With PBE0@PBE, we obtain for an isolated sheet of 4H-stannic sulfide (space group No. 186) (3L) a calculated bandgap of 2.85 eV. In the lab, bulk SnS2 (4-layer polytype, P63mc) shows a band gap of 2.22 eV (optical absorption).